DSH run on MgCd2S2Te in P3m1, (0001) plane strained biaxially by +4.5% finished: computed smallest direct gap = 1.720 eV
HSEsol run on Ag2Se in Cmcm finished: computed smallest direct gap = 1.342 eV; vs expt.: Ag2Se (P212121): band gap = 0.2 eV (polycrystal)
TASK run on ScGaAl2N4 in Cmmm, at a pressure of 4 GPa finished: computed smallest direct gap = 3.198 eV
r2SCAN+SOC run on K2MgTe2 in Ibam, on the lattice of K2CdTe2 finished: computed smallest direct gap = 2.848 eV
DFT-r2SCAN run on Li4CaBi2 in R-3m, on the lattice of Li4CaSb2 finished: computed smallest direct gap = 1.647 eV
DFT (LDA) run on W3MoSe8 in P-6m2 finished: computed smallest direct gap = 1.236 eV
DFT-HSE06 run on Sc2S2Se in Immm, ε_[001] = -1%, uniaxial finished: computed smallest direct gap = 2.577 eV
r2SCAN50 run on ordered InSe0.25S0.75 in Cm, (100) plane strained biaxially by -0.5% finished: computed smallest direct gap = 3.807 eV
N12-SX run on MgCd4ZnSe6 in P3m1 finished: computed smallest direct gap = 1.853 eV
AM05 run on Sn3O4 in Pbam, in the unit cell of Pb3O4 finished: computed smallest direct gap = 1.532 eV
DFT-HSE06 run on YSc2InN4 in P4/mmm finished: computed smallest direct gap = 1.414 eV
r2SCAN+D4+SOC run on AgCu2PSe4 in I-42m finished: computed smallest direct gap = 0.547 eV